DFT results

Formula & Space group & Case & Functional & Remark & Elastic Debye temperature [K] & measured \\
\hline
SnGe & Pmma & - & GFN1-xTB (tight binding) & - & 213.8 & - \\
Cu$_{2}$SnS$_{3}$ & Immm, No. 71 & - & DFT (PBEsol) & - & 337.8 & Cu2SnS3 (phase not stated): Debye temperature 214 K \\
ordered Ta$_{0.5}$Nb$_{0.5}$Ir$_{5}$ & C2/m, No. 12 & - & r2SCAN meta-GGA & - & 433.1 & - \\
ordered GaSb$_{0.5}$P$_{0.5}$ & Pmc2$_{1}$, No. 26 & - & GAM & - & 318.6 & - \\
SrIn & Pm-3m, No. 221 & - & PET-OMAD-S (machine-learned potential) & - & 163.4 & - \\
HfNF & R-3m & - & HSE06 hybrid DFT & - & 376.4 & - \\
GaAl$_{4}$AsSb$_{4}$ & Imm2, No. 44 & - & PET-OMAD-S+D3(BJ) (machine-learned potential) & - & 279.4 & - \\
Cs$_{2}$NiIClBr$_{2}$ & Pm, No. 6 & - & r2SCAN meta-GGA & - & 119.9 & - \\
Al2Zr2Se3S3 & Pm & - & r2SCAN meta-GGA & - & 337.4 & - \\
NiMoF$_{6}$ & R-3, No. 148 & - & r2SCAN meta-GGA & - & 363.5 & - \\
HfV$_{6}$Mn$_{2}$ & C2/m, No. 12 & - & DFT (PBEsol) & - & 360.5 & - \\
ZrTiPd$_{2}$Si$_{2}$ & R3m, No. 160 & - & r2SCAN meta-GGA & - & 398.9 & - \\
bct Sn & I4/mmm, No. 139 & - & r2SCAN meta-GGA & - & 139.7 & Sn (white, I41/amd): Debye temperature 195 K (calorimetric, low-temperature limit) \\
Au$_{2}$NiSn & P4/mmm, No. 123 & - & GAM & - & 212.8 & - \\
PuGa3 & Pm-3m & - & PET-OMat-S (machine-learned potential) & - & 250.0 & - \\
Ta2FeIr3 & Cmmm & on the lattice of V2FeIr3 & r2SCAN meta-GGA & - & 440.6 & - \\
MoAs & P6$_{3}$/mmc, No. 194 & - & DFT (PBEsol) & - & 478.8 & - \\
Ca$_{3}$Ga & P4/mmm, No. 123 & - & DFT (PBEsol) & - & 269.5 & - \\
VFe$_{4}$AlSi$_{2}$ & R-3m, No. 166 & R-3m chemical order, 50% hetero-pairs & MACE-MPA-0 (machine-learned potential) & - & 649.6 & - \\
AgHfNbC & P2/m & - & r2SCAN meta-GGA & - & 388.4 & - \\
ScInTe$_{2}$ & P-3m1, No. 164 & - & DFT (PBEsol) & - & 197.2 & - \\
La$_{4}$SbP$_{2}$Se & P2/m, No. 10 & - & HSE06 hybrid DFT & - & 291.3 & - \\
Ti2SiGeO8 & I-4m2 & - & r2SCAN meta-GGA & - & 706.1 & - \\
Ti$_{2}$Cu$_{7}$ & Fmmm, No. 69 & cell parameters taken from Ti$_{2}$Co$_{7}$ & DFT (PBEsol) & - & 369.5 & - \\
FeSbP & Pmn21 & on the lattice of RuSbP & DFT (PBEsol) & - & 434.3 & - \\
hcp Cu & - & - & r2SCAN meta-GGA & - & 358.9 & Cu (Fm-3m): Debye temperature 343 K (compiled low-temperature limit) \\
NbRuMo4 & Cmmm & - & r2SCAN meta-GGA & - & 431.9 & - \\
Rb$_{3}$K$_{2}$LiP$_{2}$ & R-3m, No. 166 & - & DFT (PBEsol) & - & 182.0 & - \\
YGe$_{3}$ & Cmcm, No. 63 & pressure: 2 GPa & r2SCAN meta-GGA & - & 380.7 & - \\
LaSH & P-6m2, No. 187 & - & DFT-LDA & - & 410.5 & - \\
YInF$_{6}$ & R-3, No. 148 & - & DFT-LDA & doubtful: it relaxed to a cell whose proportions differ from the given one's by over 8% & 268.6 & - \\
ScWO4 & Cmmm & - & DFT (PBEsol) & - & 522.6 & - \\